Computed values

| Formula | Space group | Theory | Bulk modulus [GPa] | lab value |
|---|---|---|---|---|
| Nb2Ru3Ta | Pmma, No. 51 | r²SCAN | 251 | - |
| LaPtAg | Pnma | r²SCAN | 93 | - |
| Cs2F6Po | P-3m1, No. 164 | r²SCAN | 23 | - |
| CuSeTl | P4/nmm, No. 129 | r2SCAN+rVV10 | 35 | - |
| AsO7Y3 | Cmcm, No. 63 | r²SCAN | 179 | - |
| ScTa3C4 | Cmmm | r²SCAN | 296 | - |
| H7N2O5PV | P2_1, No. 4 | r2SCAN+U+rVV10 | 47 | - |
| CuGe2NiY | I-4m2, No. 119 | r²SCAN | 121 | - |
| Nb11W | Immm | r²SCAN | 183 | - |
| Ca2Mn2O7 | P-1 | r2SCAN+U | 79 | - |
| Pd3PtSe4 | P42/m | r²SCAN | 105 | - |
| MgNiScZn | F-43m, No. 216 | r²SCAN | 90 | - |
| Li3BiO4 | P42/mnm | r²SCAN | 92 | - |
| CaGa2In2 | I4/mmm, No. 139 | r²SCAN | 51 | - |
| Ba4As2O | Cmce | r2SCAN+rVV10 | 43 | - |
| Er2Ni12As7 | P-6 | r²SCAN | 163 | - |
| Ba2PdSr | Immm, No. 71 | r2SCAN+rVV10 | 14 | - |
| MgNb2Ni9 | P4/mmm, No. 123 | r²SCAN | 197 | - |
| Au5GeSn | P4/mmm, No. 123 | r²SCAN | 106 | - |
| Sm2O3 | P-3m1 | r²SCAN | 144 | Sm2O3 (C2/m): bulk modulus = 125 GPa (polycrystal, fit of published Young's and shear moduli to zero porosity and 0 degC) |
| Mg5Se4Te | P3m1, No. 156 | r2SCAN+rVV10 | 48 | - |
| LaPd4Si4Y | P4/mmm, No. 123 | r²SCAN | 135 | - |
| CrO12Ti6 | P-1, No. 2 | r2SCAN+U | 208 | - |
| AlMn | Pmma, No. 51 | r²SCAN | 89 | - |
| As4TiZr3 | P3m1, No. 156 | r²SCAN | 126 | - |
| Ag4AuGa | Amm2, No. 38 | r²SCAN | 107 | - |
| BaNb2O8Zr | P-3m1, No. 164 | r²SCAN | 65 | - |
| CdCs3F9Hg2 | P-3m1, No. 164 | r²SCAN | 62 | - |
| Hf2InZn | P4/mmm, No. 123 | r²SCAN | 111 | - |
| FeMoTa4 | P4/mmm, No. 123 | r²SCAN | 219 | - |
| Al4GaRh5 | P4/mmm, No. 123 | r²SCAN | 216 | - |
| Ba4Cu7O15Y2 | Cmmm, No. 65 | r²SCAN | 122 | - |